Computed values

LuZnFeO4 [R3m]
functional: DFT-HSE06
calculated band gap E_g: 3.17 eV

As1 Mg1 Na1 [P4/nmm, tetragonal]
functional: DFT-HSE06
calculated band gap E_g: 1.78 eV

In2 Sn1 Te1 [I-42d, tetragonal]
functional: QSGW
calculated band gap E_g: 0.32 eV

pyrochlore bismuth platinate
functional: GW (G0W0 from r²SCAN)
calculated band gap E_g: 1.97 eV

As1 Cu3 O4 [I-42m, tetragonal]
functional: DFT-HSE06
calculated band gap E_g: 0.41 eV

Cl8 In1 Li5 [Cmmm, orthorhombic]
functional: G0W0 with spin-orbit coupling
calculated band gap E_g: 6.87 eV

olivine-type magnesium thioaluminate
functional: DFT-HSE06
calculated band gap E_g: 4.06 eV
observed: band gap 4.14 eV (single crystal, 300 K, optical energy gap)

K2 S4 Te1 [C2/m, monoclinic]
functional: r²SCAN+rVV10
calculated band gap E_g: 1.81 eV